Within GGA-PBE, AlInSc$_{2}$N$_{4}$ (Cmmm) is found to have an a-axis length of 6.329 Å, a unit cell dimension b of 8.995 Å, a c of 3.143 Å, a mass per unit volume of 5.341 g/cm³, an average nearest-neighbor distance ⟨d$_{NN}$⟩ of 2.184 Å and a minimum first-shell distance around In of 2.327 Å.

iron(III) oxide (R-3c) (-1.5% biaxial strain parallel to (0001)) was studied in GGA-PBEsol, where its a-axis length equals 4.641 Å, its c equals 13.45 Å, its mass per unit volume equals 6.340 g/cm³, its average nearest-neighbor distance ⟨d$_{NN}$⟩ equals 1.861 Å, its minimum first-shell distance around Fe equals 1.861 Å and its distance from Fe to its farthest first-shell neighbor equals 1.941 Å. When unstrained Fe2O3 (α (hematite), R-3c) is measured, the density is 5.26 g/cm³.

gallium vanadate (Pmc2$_{1}$) (-2% biaxial strain parallel to (001)) was studied in GGA-PBE, where its a-axis length equals 2.826 Å, its unit cell dimension b equals 4.795 Å, its c equals 9.956 Å, its mass per unit volume equals 4.546 g/cm³, its average nearest-neighbor distance ⟨d$_{NN}$⟩ equals 1.871 Å and its minimum first-shell distance around O equals 1.807 Å.

NbTaSe$_{3}$ (P2$_{1}$/m) (external pressure of 4 GPa) was studied in GGA-PBE, where its a-axis length equals 6.519 Å, its unit cell dimension b equals 3.379 Å, its c equals 9.120 Å, its mass per unit volume equals 8.686 g/cm³, its average nearest-neighbor distance ⟨d$_{NN}$⟩ equals 2.568 Å and its minimum first-shell distance around Se equals 2.522 Å.

Ga3Al (I4/mmm) (at 4 GPa) was studied in GGA-PBE, where its a-axis length equals 4.115 Å, its c equals 8.128 Å, its mass per unit volume equals 5.698 g/cm³, its average nearest-neighbor distance ⟨d$_{NN}$⟩ equals 2.892 Å, its minimum first-shell distance around Al equals 2.892 Å and its distance from Al to its farthest first-shell neighbor equals 2.910 Å.

FeNa$_{3}$Rb$_{2}$O$_{4}$ (Ibam) was studied in PBE+U, where its a-axis length equals 5.607 Å, its unit cell dimension b equals 10.99 Å and its c equals 12.19 Å.

VGe3 (Pm-3n) was studied in GGA-PBEsol, where its a-axis length equals 5.019 Å, its mass per unit volume equals 7.061 g/cm³ and its average nearest-neighbor distance ⟨d$_{NN}$⟩ equals 2.584 Å.

Within PBE+D3(BJ), ZnGeN2 (P-6m2) (at 12 GPa) is found to have an a-axis length of 3.191 Å, a c of 5.193 Å, a mass per unit volume of 6.020 g/cm³, an average nearest-neighbor distance ⟨d$_{NN}$⟩ of 1.842 Å, a minimum first-shell distance around Zn of 1.842 Å and a distance from Zn to its farthest first-shell neighbor of 1.842 Å.

Sn$_{3}$ZnO$_{4}$ (P4mm) (external pressure of 3 GPa) was studied in PBE+D3(BJ), where its a-axis length equals 5.337 Å, its c equals 4.409 Å, its mass per unit volume equals 6.419 g/cm³, its average nearest-neighbor distance ⟨d$_{NN}$⟩ equals 2.087 Å, its minimum first-shell distance around Zn equals 2.017 Å and its distance from Zn to its farthest first-shell neighbor equals 2.017 Å.

Within r2SCAN+D3(BJ), H$_{3}$TeCCl$_{3}$ (P2$_{1}$/c) ([010] axis strained uniaxially by -2%) is found to have an a-axis length of 10.33 Å, a unit cell dimension b of 6.194 Å, a c of 10.66 Å, a mass per unit volume of 2.821 g/cm³, an average nearest-neighbor distance ⟨d$_{NN}$⟩ of 1.749 Å and a minimum first-shell distance around Cl of 2.381 Å. When H3TeCCl3 (P21/c) is measured, a = 10.307 Å (crystal structure determination, on the paper's own axes).

Within GGA-PBE, AlIn$_{3}$ (P-6m2) is found to have an a-axis length of 3.283 Å, a c of 10.64 Å, a mass per unit volume of 6.211 g/cm³ and an average nearest-neighbor distance ⟨d$_{NN}$⟩ of 3.138 Å.

In$_{2}$MgGeO$_{6}$ (P-6m2) (external pressure of 8 GPa) was studied in LDA, where its a-axis length equals 3.365 Å, its c equals 11.25 Å, its mass per unit volume equals 6.360 g/cm³, its average nearest-neighbor distance ⟨d$_{NN}$⟩ equals 1.914 Å, its minimum first-shell distance around O equals 1.751 Å and its distance from O to its farthest first-shell neighbor equals 2.041 Å.

AlScYN$_{3}$ (P3m1) was studied in GGA-PBE, where its a-axis length equals 3.209 Å, its c equals 7.772 Å, its mass per unit volume equals 4.859 g/cm³, its average nearest-neighbor distance ⟨d$_{NN}$⟩ equals 2.230 Å, its minimum first-shell distance around Y equals 2.360 Å and its distance from Y to its farthest first-shell neighbor equals 2.363 Å.

monoclinic AlAuSb₄O₁₂ (P2/m) (-1.6% biaxial strain in the (010) plane) was studied in GGA-PBE, where its a-axis length equals 4.499 Å, its unit cell dimension b equals 9.484 Å, its c equals 5.163 Å, its mass per unit volume equals 6.807 g/cm³, its average nearest-neighbor distance ⟨d$_{NN}$⟩ equals 2.021 Å and its minimum first-shell distance around O equals 1.962 Å.

In$_{2}$GaAsBi$_{2}$ (P3m1) (external pressure of 2 GPa) was studied in GGA-PBEsol, where its a-axis length equals 4.437 Å, its c equals 10.95 Å, its mass per unit volume equals 7.048 g/cm³, its average nearest-neighbor distance ⟨d$_{NN}$⟩ equals 2.646 Å and its ⟨d$_{NN}$⟩ (Ga site, 4-fold coordination) equals 2.643 Å.

Within GGA-PBEsol, ZrPt2NiSi4 (Pm) (-2.4% uniaxial strain along [001]) is found to have an a-axis length of 5.675 Å, a unit cell dimension b of 3.626 Å, a c of 5.896 Å, a mass per unit volume of 8.929 g/cm³, an average nearest-neighbor distance ⟨d$_{NN}$⟩ of 2.416 Å and a minimum first-shell distance around Zr of 2.582 Å.

Ho3Ni2B3C3 (P63/m) was studied in GGA-PBE, where its a-axis length equals 8.214 Å and its c equals 4.902 Å.

Ir$_{3}$Ru$_{4}$ (P3m1) ([11-20] axis strained uniaxially by +0.75%) was studied in GGA-PBEsol, where its a-axis length equals 2.708 Å, its c equals 30.07 Å, its mass per unit volume equals 16.98 g/cm³, its average nearest-neighbor distance ⟨d$_{NN}$⟩ equals 2.633 Å, its minimum first-shell distance around Ir equals 2.640 Å and its distance from Ir to its farthest first-shell neighbor equals 2.728 Å.

In3V3N8 (Pm) was studied in GGA-PBE, where its a-axis length equals 8.142 Å, its unit cell dimension b equals 3.339 Å, its c equals 8.495 Å, its mass per unit volume equals 4.828 g/cm³, its average nearest-neighbor distance ⟨d$_{NN}$⟩ equals 1.881 Å and its lattice angle β of the conventional cell equals 114.8 °.

PtCeSi$_{2}$ (Cmcm) was studied in GGA-PBE, where its a-axis length equals 4.272 Å, its unit cell dimension b equals 16.73 Å, its c equals 4.245 Å, its mass per unit volume equals 8.569 g/cm³, its average nearest-neighbor distance ⟨d$_{NN}$⟩ equals 2.602 Å and its minimum first-shell distance around Si equals 2.413 Å. In the lab, it shows a = 4.288, b = 16.718, c = 4.238 Å (diffraction, on the paper's own axes).

Within GGA-PBE, In2O3 (Pbca) (+1.5% biaxial strain in the (001) plane) is found to have an a-axis length of 5.672 Å, a unit cell dimension b of 5.865 Å, a c of 15.93 Å, a mass per unit volume of 6.958 g/cm³, an average nearest-neighbor distance ⟨d$_{NN}$⟩ of 2.163 Å and a minimum first-shell distance around O of 2.150 Å. Experimentally, unstrained In2O3 (bcc, Ia-3) has a density of 7.18 g/cm³.

Within r²SCAN, NbHfN$_{2}$ (P-1) is found to have an a-axis length of 3.147 Å, a unit cell dimension b of 5.433 Å, a c of 5.597 Å, a mass per unit volume of 11.07 g/cm³ and an average nearest-neighbor distance ⟨d$_{NN}$⟩ of 2.190 Å.

Be$_{2}$CaAs$_{2}$ (P-3m1) ([0001] axis strained uniaxially by +2%) was studied in r²SCAN, where its a-axis length equals 3.866 Å, its c equals 6.935 Å, its mass per unit volume equals 3.847 g/cm³, its average nearest-neighbor distance ⟨d$_{NN}$⟩ equals 2.456 Å, its minimum first-shell distance around Ca equals 2.969 Å and its distance from Ca to its farthest first-shell neighbor equals 2.969 Å. In the lab, unstrained Be2CaAs2 (P-3m1) shows a = 3.876 Å (Guinier powder X-ray diffraction).

ReMoS$_{2}$Te$_{2}$ (Pm) (external pressure of 2 GPa) was studied in PBE+D3(BJ), where its a-axis length equals 5.746 Å, its unit cell dimension b equals 3.222 Å, its c equals 13.00 Å, its mass per unit volume equals 8.319 g/cm³, its average nearest-neighbor distance ⟨d$_{NN}$⟩ equals 2.485 Å and its minimum first-shell distance around Re equals 2.340 Å.

Within PBE+D3(BJ), Mo$_{3}$LiSe$_{6}$ (P-3m1) is found to have an a-axis length of 3.284 Å, a c of 19.64 Å, a mass per unit volume of 6.961 g/cm³ and an average nearest-neighbor distance ⟨d$_{NN}$⟩ of 2.557 Å.

Ni$_{2}$GeSi (Pmn2$_{1}$) (+1% biaxial strain parallel to (010)) was studied in GGA-PBE, where its a-axis length equals 3.437 Å, its unit cell dimension b equals 5.276 Å, its c equals 5.789 Å, its mass per unit volume equals 6.900 g/cm³, its average nearest-neighbor distance ⟨d$_{NN}$⟩ equals 2.325 Å and its minimum first-shell distance around Ge equals 2.364 Å.

Within GGA-PBEsol, ScMg2Se3F (P-6m2) (-3% biaxial strain in the (0001) plane) is found to have an a-axis length of 3.675 Å, a c of 10.37 Å, a mass per unit volume of 4.784 g/cm³, an average nearest-neighbor distance ⟨d$_{NN}$⟩ of 2.508 Å, a minimum first-shell distance around Sc of 2.122 Å and a distance from Sc to its farthest first-shell neighbor of 2.122 Å.

Within PBE+U, Al$_{2}$Mn$_{3}$Ge$_{4}$O$_{14}$ (P321) is found to have an a-axis length of 7.966 Å and a c of 4.841 Å.

Within GGA-PBE, InScY$_{2}$N$_{4}$ (I-4m2) is found to have an a-axis length of 4.792 Å, a c of 9.467 Å, a mass per unit volume of 6.012 g/cm³, an average nearest-neighbor distance ⟨d$_{NN}$⟩ of 2.331 Å, a minimum first-shell distance around N of 2.270 Å and a distance from N to its farthest first-shell neighbor of 2.463 Å.

Cr$_{3}$C$_{2}$N (P-62m) (+1.6% biaxial strain parallel to (0001)) was studied in GGA-PBE (remark: doubtful), where its a-axis length equals 4.753 Å, its c equals 2.578 Å, its mass per unit volume equals 6.386 g/cm³, its average nearest-neighbor distance ⟨d$_{NN}$⟩ equals 2.039 Å, its minimum first-shell distance around Cr equals 2.035 Å and its distance from Cr to its farthest first-shell neighbor equals 2.047 Å.

Sn2SiGeSe8 (P-1) was studied in GGA-PBEsol, where its a-axis length equals 6.421 Å, its unit cell dimension b equals 6.483 Å, its c equals 7.074 Å, its mass per unit volume equals 5.502 g/cm³, its average nearest-neighbor distance ⟨d$_{NN}$⟩ equals 2.521 Å and its minimum first-shell distance around Se equals 2.363 Å.

Within GGA-PBE, Nb$_{5}$Ti$_{2}$ (C2/m) (-2% biaxial strain parallel to (001)) is found to have an a-axis length of 18.62 Å, a unit cell dimension b of 4.540 Å, a c of 2.921 Å, a mass per unit volume of 7.568 g/cm³, an average nearest-neighbor distance ⟨d$_{NN}$⟩ of 2.776 Å and a minimum first-shell distance around Nb of 2.743 Å.